Computed values

Crystal  Symmetry  System  Functional  Remark  Result  expt.
indium fluoride  R-3c, no. 167  (01-15) facet  r2SCAN  -  surface formation energy 0.6 J/m2  -
Li12AgTi5Si6O29  Cm, no. 8  -  r2SCAN  the magnetic order is undecided  net magnetization 0.0 Bohr magnetons per atom  -
YNi3Al4O12  Im-3, no. 204  -  r2SCAN  -  bulk modulus 237 GPa  -
lanthanum fluoride  P6_3/mmc, no. 194  -  r2SCAN  -  G 35 GPa; E 96 GPa  LaF3 (P-3c1): shear modulus = 46 GPa, Young's modulus = 120 GPa
Fe(CH6N3)2(SO4)2F  C2/c, no. 15  -  r2SCAN+rVV10  -  volume per atom 9 Å³ per atom  volume = 9.69 Å³/atom (293 K, diffraction)
rubidium metaphosphate  P2_12_12_1, no. 19  (001) facet  r2SCAN  -  E_vac − E_VBM 6.4 eV  -
Sc5AsP3  Cm  -  HSE06  -  net magnetization 0.0 Bohr magnetons per atom  -
Hf2Ga2N  P-1, no. 2  -  r2SCAN  -  crystallographic density D_x 10.79 g/cc; energy above the convex hull of competing phases 97 meV per atom; cohesion energy 5.61 eV atom⁻¹; N(E_F) 0.25 per eV per atom  -
ZnGa2TiO6  P1  -  r2SCAN  -  volume per atom 11 Å³ per atom  -
Y2TiAl  P1  -  r2SCAN  -  E_f -0.2 eV atom⁻¹  -
Cs2HgS2  I4/mmm, no. 139  -  r2SCAN+rVV10  -  E_f -1.0 eV atom⁻¹  -
RbTiCdAs2  Imma  -  r2SCAN  the magnetic order is undecided  site magnetic moment (max.) 0.83 μB; saturation magnetisation μ_0M_s 0.08 T; unsigned degree of spin polarisation at E_F 97 %; FM stabilisation energy against the most favourable competing order 1 meV per magnetic atom  -